Computed values

SCAN predicts that MgCdZnSe3 (P3m1) has a CBM effective mass of 0.13 m₀.
DFT-r2SCAN predicts that tetragonal ordered Hf0.25Zr0.75TaN (I4mm, No. 107) has a density of 11.86 g/cm³, an average nearest-neighbor distance ⟨d_NN⟩ of 2.147 Å, a unit cell dimension a of 4.712 Å, a unit cell dimension c of 15.54 Å, an avg. distance from Zr to its 5 NNs of 2.328 Å and an avg. distance from Hf to its 5 NNs of 2.321 Å.
DFT-r2SCAN gives tetragonal Al3Cu3NbTa (P4mm, No. 99) (+3% biaxial strain in the (001) plane) an average volume per atom of 15.0 Å³ per atom.
DFT-HSE06 gives tetragonal ZnSrBa2 (P4/mmm, No. 123) a density of states within about 0.2 eV of the Fermi energy of 1.217 states/eV per atom and an average electron speed at the Fermi level of 2.147 10⁵ m/s.
DFT-HSE06 predicts that SiC (Ama2) has a density of states within about 0.4 eV of the Fermi energy of 0.134 states/eV per atom.
DFT-HSE06 gives orthorhombic AlPd2Sr (Pmmn, No. 59) (remark: doubtful: it includes the strain energy of another functional's geometry) a formation energy from the elements of -0.89 eV/atom.
MACE-MPA-0 (machine-learned potential) predicts that Bi2Sb4As3Se3 (P-1) has a Debye characteristic temperature from elastic data of 159.5 K.
r2SCAN+SOC predicts that ScAg5 (P-62m) has a density of states within about 0.2 eV of the Fermi energy of 0.510 states/eV per atom.
r2SCAN+D3(BJ) predicts that monoclinic indium tantalate (InTaO4) (C2/m, No. 12) (+1.5% uniaxial strain along [010]) (remark: without LO-TO splitting) has a highest-frequency Γ mode without LO–TO splitting of 918 1/cm. Measurements on unstrained InTaO4 (P2/c) find a highest zone-centre phonon of 829 cm⁻¹ (powder, Raman scattering).
DFT-HSE06 predicts that triclinic SnB2ZrS3O3 (P1, No. 1) has a wavenumber of the lowest-lying optical phonon at the Brillouin zone centre (negative if imaginary) of 58.36 1/cm.
DFT-PBEsol gives Sn9Si (R3m) (+3% biaxial strain in the (0001) plane, other dimensions held) (remark: without LO-TO splitting) a highest-frequency Γ mode without LO–TO splitting of 294 1/cm.
HISS+SOC predicts that tetragonal ZnAg2F4 (I-4, No. 82) (remark: without LO-TO splitting) has a highest-frequency Γ mode without LO–TO splitting of 492 1/cm.
DFT-r2SCAN predicts that monoclinic ordered PbS0.25Te0.75 (C2/m, No. 12) (+1.5% uniaxial strain along [010]) has a calculated direct gap E_g,dir of 0.997 eV.
DFT-r2SCAN gives RuAu3 (Pm-3m) (on the lattice of RuPt3) an average nearest-neighbor distance ⟨d_NN⟩ of 2.758 Å and an avg. NN distance at the Au site (12 neighbors) of 2.758 Å.
optPBE-vdW gives C15 Co2La a calculated E_gap of 0.00 eV.
TPSS predicts that cubic GaSr3O (Pm-3m, No. 221) has an average volume per atom of 27.2 Å³ per atom.
DFT-r2SCAN predicts that tetragonal Au2CaGe2 (I4/mmm, No. 139) has a density of states within about 0.2 eV of the Fermi energy of 0.284 states/eV per atom, a ħω_p (directional average) of 5.830 eV, an ab-plane unscreened plasma frequency of 5.208 eV, a ħω_p,c of 6.909 eV, a ⟨ρλ⟩ (orientational average) of 14.45 10⁻¹⁶ Ω m² and a ρλ perpendicular to the c-axis of 17.53 10⁻¹⁶ Ω m².
r2SCAN+rVV10 predicts that Au2SnSb (R-3m) (+1.5% biaxial strain in the (11-20) plane, other dimensions held) has a density of states within about 0.2 eV of the Fermi energy of 0.455 states/eV per atom, an average electron speed at the Fermi level of 10.21 10⁵ m/s, a strain energy of 5.971 meV atom⁻¹ and a mean biaxial stress (tension positive) of 2.681 GPa.
SG4 predicts that La2YScO6 (R3) has an average high-frequency dielectric constant of 4.613, an orientationally averaged refractive index in the long-wavelength limit of 2.148 and a refractive index difference n_e − n_o of -0.049.
DFT-PBEsol predicts that Ga4Al2N4SbP (Cm) (+3% biaxial strain in the (100) plane) has a density of states within about 0.4 eV of the Fermi energy of 0.178 states/eV per atom, a strain energy of 21.15 meV atom⁻¹ and a mean biaxial stress (tension positive) of 7.591 GPa.
DFT-PBEsol gives ScTa3Ag4 (I4mm) a density of states within about 0.2 eV of the Fermi energy of 0.601 states/eV per atom.
LDA+U predicts that monoclinic CdMnFr2BrCl5 (Cm, No. 8) (remark: doubtful: it includes the strain energy of another functional's geometry) has an E_mix (ref. Fr2Mn2BrCl5 and Fr2Cd2BrCl5, both Amm2) of 0.847 meV atom⁻¹.
DFT-r2SCAN predicts that cubic silver arsenate (Ag3AsO4) (P-43n, No. 218) (+1% biaxial strain in the (001) plane) (remark: doubtful: the gap is so narrow that the bands may be crossed or inverted) has a calculated direct gap E_g,dir of 0.209 eV. Experimentally, unstrained Ag3AsO4 (P-43n) has a band gap of 1.6 eV (powder).
PET-MAD-S 1.6 (machine-learned potential) predicts that tetragonal ZnBeSi2P4 (I-4, No. 82) has a K_0 of 88 GPa.
DFT-PBEsol predicts that monoclinic SnCdS2 (C2/m, No. 12) (-2.4% biaxial strain in the (001) plane) (remark: without LO-TO splitting) has a highest-frequency Γ mode without LO–TO splitting of 250 1/cm.
rVV10 predicts that trigonal ordered SbSeBr0.25Cl0.75 (P3m1, No. 156) (-2.4% uniaxial strain along [1-100]) has an average volume per atom of 28.9 Å³ per atom.
evGW0@r2SCAN predicts that tetragonal HgLiKSe2 (I-4m2, No. 119) has a calculated direct gap E_g,dir of 1.723 eV.
r2SCAN+D3(BJ) predicts that tetragonal C2HgN2 (I-42d, No. 122) (at 2 GPa) has an average volume per atom of 17.8 Å³ per atom. Experiment gives C2HgN2 (I-42d) at ambient pressure a volume of 20.90 Å³/atom (diffraction).
WC gives tetragonal iron mononitride (FeN) (I4/mmm, No. 139) a magnetic moment per atom of 0.00 μB/atom.
PET-OMAD-S (machine-learned potential) predicts that Pd2PtIn3 (P-3m1) has a K_0 of 132 GPa.
r2SCAN+D3(BJ) gives rhombohedral Sc3BiS2Te4 (R3m, No. 160) a wavenumber of the lowest-lying optical phonon at the Brillouin zone centre (negative if imaginary) of 17.49 1/cm.
DFT-r2SCAN gives rhombohedral ordered In0.75Al0.25P0.75As0.25 (R3m, No. 160) a formation energy from the elements of -0.44 eV/atom.